crystal	space group	system	functional	remark	highest phonon wavenumber at q = 0 (without LO–TO splitting) [cm^-1]	expt.
palladium platinum antimonide (PdPt2Sb2)	R-3m, no. 166	uniaxial strain ∥ [1-100]: +1%	PET-OMat-S (machine-learned potential)	without LO-TO splitting	171	-
intermetallic TaRuCo	P63/mmc, no. 194	uniaxial strain ∥ [0001]: +1.5%	PBEsol	without LO-TO splitting	258	-
intermetallic Sc2PdAg	P4/mmm, no. 123	-	HSE06	without LO-TO splitting	247	-
intermetallic PdAuIn2	Fm-3m, no. 225	-	LDA	without LO-TO splitting	133	-
rock-salt NaBr	-	-	PBEsol	without LO-TO splitting	137	NaBr (Fm-3m): highest zone-centre phonon 135 cm⁻¹ (film, far-infrared transmission)
Mn2Y2CSi2	C2/m, no. 12	P = 1.5 GPa	PBEsol	without LO-TO splitting	762	-
calcium platinum lead oxide (CaPtPb2O6)	Cmmm, no. 65	uniaxial strain ∥ [100]: +3%	r2SCAN	without LO-TO splitting	608	-
1T-TiTe2	-	uniaxial strain ∥ [1-100]: +1%	HSE06+D3(BJ)	without LO-TO splitting	312	-
Sb4S5	P21	at 3 GPa	rVV10	without LO-TO splitting	333	-
AlGaS5	I-4	-	HSE06	without LO-TO splitting	484	-
BiSI	P21/m	-	r2SCAN+D3(BJ)	without LO-TO splitting	255	BiSI (Pnma): highest zone-centre phonon 284 cm⁻¹ (film, Raman)
Ti2MoCu	P4/mmm	-	PET-OMat-S (machine-learned potential)	without LO-TO splitting	283	-
intermetallic BaMgAl3	I-4m2, no. 119	uniaxial strain ∥ [100]: +2%	r2SCAN	without LO-TO splitting	309	-
NaAlPH	P63mc	-	PBEsol	without LO-TO splitting	1605	-
Cs2SnCl3I	I4mm	-	r2SCAN	without LO-TO splitting	182	-
intermetallic CoRu3Ni4	P4/mmm, no. 123	constrained to the CoPt3Ni4 lattice	MACE-MPA-0 (machine-learned potential)	without LO-TO splitting	192	-